Simulation summary

Q: What does hybrid DFT (HSE06) give for W₃Cr₃C₂N₄ [P3m1, trigonal] (remark: doubtful: it includes the strain energy of another functional's geometry)?
A: The formation energy is 0.04 eV/atom.

Task: estimate the vdW-DF3-opt2 result for CGa₄Br₆O [R3m, rhombohedral] (at 1 GPa).
Answer: calculated smallest direct gap 2.040 eV

Task: estimate the PET-OMat-S (machine-learned potential) result for ordered Pb₂CdSe₂.₅Te₀.₅ [P3̄m1, trigonal].
Answer: bulk modulus 47 GPa

Task: estimate the PBE+U result for Li₄TiV₃O₈ [P1̄, triclinic].
Answer: formation energy -2.63 eV/atom

Task: estimate the DFT (r2SCAN) result for ScCrO4 [I41/amd] (started as Fddd).
Answer: density 3.798 g/cm³, mean distance to the nearest neighbour 1.775 Å, lattice constant a 6.797 Å, lattice constant c 6.093 Å and shortest distance from Cr to another atom 1.702 Å

Task: estimate the hybrid DFT (HSE06) result for InZrN2 [Fd-3m].
Answer: density of states within about 0.4 eV of the Fermi level 0.296 states/eV per atom

Task: estimate the DFT (PBEsol) result for VCoGe [Pnma, orthorhombic].
Answer: formation energy -0.38 eV/atom

Task: estimate the DFT (r2SCAN) result for Cu₃AsS₃Se [Cm, monoclinic] (under biaxial strain of -1.5% in the (010) plane).
Answer: volume 18.6 Å³/atom

Q: What does SevenNet-0 (machine-learned potential) give for Fe₂Co₅ [R3̄m, rhombohedral]?
A: The bulk modulus is 218 GPa.

Q: What does BLYP give for Nb₂TaMo [Fm3̄m, cubic]?
A: The calculated band gap is 0.00 eV.

Q: What does DFT (r2SCAN) give for In₄NSb₃ [R3m, rhombohedral] (at 1.5 GPa)?
A: The density of states within about 0.2 eV of the Fermi level is 0.155 states/eV per atom.

Q: What does SCAN give for LaBiAl₂O₆ [P4/mmm, tetragonal] (remark: doubtful: it includes the strain energy of another functional's geometry)?
A: The formation energy is -2.97 eV/atom.

Q: What does HISS give for NaUO3 [Pm-3m]?
A: The largest spin moment on one atom is 0.863 μB.
Measurements on NaUO3 (Pnma) find an ordered moment of 0.2 μB (for U, low-temperature neutron powder diffraction).

Q: What does hybrid DFT (HSE06) give for HgMoF₆ [R3̄, rhombohedral]?
A: The calculated band gap is 0.97 eV.

Q: What does SevenNet-0 (machine-learned potential) give for antifluorite Mg2Ge [Fm-3m] (+1% uniaxial strain along [001])?
A: The energy relative to the unstrained cell is 0.382 meV/atom and the uniaxial stress, positive in tension is 0.558 GPa.

Q: What does DFT (PBEsol) give for Ni₂BiSbO₈ [Imm2, orthorhombic]?
A: The density of states within about 0.4 eV of the Fermi level is 0.303 states/eV per atom, the spin polarisation near the Fermi level is -21.78 % and the largest spin moment on one atom is 0.788 μB.